We ran r2SCAN+rVV10 on CdBe2Te3 in Cc and found that its volume is 25.9 Å³ per atom.
We ran DFT-r2SCAN on Pd6AgHg5 in P2/m and found that its volume is 17.2 Å³ per atom.
We ran DFT-r2SCAN on Hf36PdSi17C18 in P-6m2 (no spin) and found that its volume is 15.5 Å³ per atom.
When hollandite-type MnO2 is calculated with DFT-HSE06, the volume is 11.1 Å³ per atom. As measured, it has a volume of 11.43 Å³/atom (diffraction).
We ran DFT-r2SCAN on Mg36RuIr17 in P4/mmm and found that its volume is 16.5 Å³ per atom.
We ran DFT-r2SCAN on MgCoGe2 in Cmcm and found that its volume is 15.1 Å³ per atom.
When CsAsTe2 in P21/c is calculated with r2SCAN+rVV10, the volume is 38.4 Å³ per atom.
We ran DFT-r2SCAN on Ag2CdSiS4 in I-42m and found that its volume is 22.3 Å³ per atom.
We ran r2SCAN+rVV10 on ZnInON in Pca21 and found that its volume is 13.6 Å³ per atom.
We ran r2SCAN+rVV10 on Sr3PdAs2 in Pnma and found that its volume is 27.5 Å³ per atom.
We ran DFT-HSE06 on Pb6Ta8O25 in C2 and found that its volume is 15.0 Å³ per atom.
We ran r2SCAN+rVV10 on Ag2BiSbSe4 in I-4m2 and found that its volume is 24.0 Å³ per atom.